Simulation summary

Within DFT (LDA), ordered Ga$_{0.75}$Al$_{0.25}$P in P$\bar{4}$m2 is found to have an elastic stiffness constant C$_{33}$ of 139.7 GPa, an elastic stiffness constant C$_{44}$ of 68.75 GPa, a Hill-averaged Poisson ratio of 0.248, a Vickers hardness predicted by an empirical model of 8.211 GPa, a speed of sound (longitudinal, polycrystalline) of 6.556 km s⁻¹ and a transverse sound velocity v$_{t}$ of the polycrystalline aggregate of 3.795 km s⁻¹.
ordered CdS$_{0.5}$Se$_{0.5}$ in P$\bar{4}$m2 was studied in r²SCAN+D3(BJ), where its elastic stiffness constant C$_{33}$ equals 69.17 GPa, its elastic stiffness constant C$_{44}$ equals 23.27 GPa, its Hill-averaged Poisson ratio equals 0.379, its speed of sound (longitudinal, polycrystalline) equals 3.897 km s⁻¹, its transverse sound velocity v$_{t}$ of the polycrystalline aggregate equals 1.720 km s⁻¹ and its Debye temperature (elastic) equals 193.7 K.
Within DFT (PBEsol), Ag$_{2}$Li$_{2}$SeTe in P4mm is found to have an elastic stiffness constant C$_{33}$ of 65.03 GPa, an elastic stiffness constant C$_{44}$ of 12.63 GPa, a Hill-averaged Poisson ratio of 0.338, a speed of sound (longitudinal, polycrystalline) of 3.244 km s⁻¹, a transverse sound velocity v$_{t}$ of the polycrystalline aggregate of 1.607 km s⁻¹ and a Debye temperature (elastic) of 198.8 K.
Within GFN1-xTB (tight binding), SnSi$_{13}$ in R3 (with the lattice vectors of GeSi$_{13}$) is found to have an elastic stiffness constant C$_{33}$ of 167.5 GPa, an elastic stiffness constant C$_{44}$ of 39.93 GPa, a Hill-averaged Poisson ratio of 0.294, a speed of sound (longitudinal, polycrystalline) of 7.672 km s⁻¹, a transverse sound velocity v$_{t}$ of the polycrystalline aggregate of 4.144 km s⁻¹ and a Debye temperature (elastic) of 490.3 K.
Ge$_{3}$BrI$_{5}$ in P3m1 was studied in rVV10, where its elastic stiffness constant C$_{33}$ equals 28.75 GPa, its elastic stiffness constant C$_{44}$ equals 6.82 GPa and its Hill-averaged Poisson ratio equals 0.294.
ScGaAs2O8 in P-4 was studied in DFT (PBEsol), where its elastic stiffness constant C$_{33}$ equals 33.20 GPa and its elastic stiffness constant C$_{44}$ equals 8.16 GPa.
As measured, BP (F-43m) has a Poisson's ratio of 0.19 and a Knoop hardness of 3200 kgf/mm² (100 g load). Within DFT (r2SCAN), wurtzite BP in P6$_{3}$mc is found to have an elastic stiffness constant C$_{33}$ of 477.8 GPa, an elastic stiffness constant C$_{44}$ of 143.9 GPa, a Hill-averaged Poisson ratio of 0.119, a Vickers hardness predicted by an empirical model of 26.27 GPa, a speed of sound (longitudinal, polycrystalline) of 11.64 km s⁻¹ and a transverse sound velocity v$_{t}$ of the polycrystalline aggregate of 7.657 km s⁻¹.
HgBaO$_{2}$ in R$\bar{3}$m was studied in PBE+D3(BJ), where its elastic stiffness constant C$_{33}$ equals 134.7 GPa, its elastic stiffness constant C$_{44}$ equals 4.31 GPa, its Hill-averaged Poisson ratio equals 0.390, its speed of sound (longitudinal, polycrystalline) equals 3.183 km s⁻¹, its transverse sound velocity v$_{t}$ of the polycrystalline aggregate equals 1.350 km s⁻¹ and its Debye temperature (elastic) equals 155.9 K.
ScInGa2O6 in R3 was studied in DFT (PBEsol), where its elastic stiffness constant C$_{33}$ equals 283.8 GPa, its elastic stiffness constant C$_{44}$ equals 75.44 GPa, its Hill-averaged Poisson ratio equals 0.322, its speed of sound (longitudinal, polycrystalline) equals 7.061 km s⁻¹, its transverse sound velocity v$_{t}$ of the polycrystalline aggregate equals 3.615 km s⁻¹ and its Debye temperature (elastic) equals 543.4 K.
Within DFT (LDA), beta-Sn$_{3}$N$_{4}$ in P6$_{3}$/m is found to have an elastic stiffness constant C$_{33}$ of 270.4 GPa and an elastic stiffness constant C$_{44}$ of 34.31 GPa.
PbSi$_{2}$ in P3m1 was studied in DFT (r2SCAN), where its elastic stiffness constant C$_{33}$ equals 126.2 GPa, its elastic stiffness constant C$_{44}$ equals 34.55 GPa, its Hill-averaged Poisson ratio equals 0.238, its speed of sound (longitudinal, polycrystalline) equals 4.435 km s⁻¹, its transverse sound velocity v$_{t}$ of the polycrystalline aggregate equals 2.599 km s⁻¹ and its Debye temperature (elastic) equals 288.9 K.
Measurements on CdSe (P63mc) find a C33 of 84.5 GPa (at room temperature, on a single crystal), a C44 of 13.17 GPa (single crystal, 298 K), a Poisson's ratio of 0.37, a longitudinal speed of sound of 3.57 km/s (single crystal, low temperature, resonant Brillouin scattering), a transverse speed of sound of 1.54 km/s (300 K) and a Debye temperature of 181 K. Within DFT (PBEsol), wurtzite CdSe in P63mc is found to have an elastic stiffness constant C$_{33}$ of 83.54 GPa, an elastic stiffness constant C$_{44}$ of 13.09 GPa, a Hill-averaged Poisson ratio of 0.368, a speed of sound (longitudinal, polycrystalline) of 3.586 km s⁻¹, a transverse sound velocity v$_{t}$ of the polycrystalline aggregate of 1.639 km s⁻¹ and a Debye temperature (elastic) of 181.0 K.
Within PBE+D3(BJ), SnHf$_{2}$Se$_{6}$ in P$\bar{3}$m1 is found to have an elastic stiffness constant C$_{33}$ of 40.50 GPa and an elastic stiffness constant C$_{44}$ of 11.28 GPa.
When Si (Fd-3m) is measured, the longitudinal speed of sound is 8430 m/s and the transverse speed of sound is 5.4 km/s. When Si (cubic, Fd-3m) is measured, the Poisson's ratio is 0.28. When Si (diamond, Fd-3m) is measured, the Knoop hardness is 1150 kgf/mm² (300 K). hexagonal diamond Si in P63/mmc was studied in DFT (LDA), where its elastic stiffness constant C$_{33}$ equals 222.8 GPa, its elastic stiffness constant C$_{44}$ equals 50.34 GPa, its Hill-averaged Poisson ratio equals 0.227, its Vickers hardness predicted by an empirical model equals 9.773 GPa, its speed of sound (longitudinal, polycrystalline) equals 8.763 km s⁻¹ and its transverse sound velocity v$_{t}$ of the polycrystalline aggregate equals 5.210 km s⁻¹.
Experiment gives CdS (P63mc) a C33 of 94.8 GPa (single crystal, 298 K), a C44 of 14.3 GPa (wurtzite, single crystal, isothermal, static bending and torsion), a Poisson's ratio of 0.38 (hexagonal, polycrystal, 293 K), a longitudinal speed of sound of 4.5 km/s (single crystal, 300 K, piezoelectrically active mode), a transverse speed of sound of 1800 m/s (hexagonal, class 6mm, piezoelectrically stiffened shear mode v4D) and a Debye temperature of 215 K (hexagonal). wurtzite CdS in P6$_{3}$mc was studied in DFT (PBE), where its elastic stiffness constant C$_{33}$ equals 86.72 GPa, its elastic stiffness constant C$_{44}$ equals 14.87 GPa, its Hill-averaged Poisson ratio equals 0.356, its speed of sound (longitudinal, polycrystalline) equals 4.090 km s⁻¹, its transverse sound velocity v$_{t}$ of the polycrystalline aggregate equals 1.935 km s⁻¹ and its Debye temperature (elastic) equals 218.5 K.
Within DFT (PBE), ordered Mg$_{0.5}$Hg$_{0.5}$Se in P3m1 is found to have an elastic stiffness constant C$_{33}$ of 70.77 GPa, an elastic stiffness constant C$_{44}$ of 12.12 GPa, a Hill-averaged Poisson ratio of 0.352, a speed of sound (longitudinal, polycrystalline) of 3.370 km s⁻¹, a transverse sound velocity v$_{t}$ of the polycrystalline aggregate of 1.611 km s⁻¹ and a Debye temperature (elastic) of 175.9 K.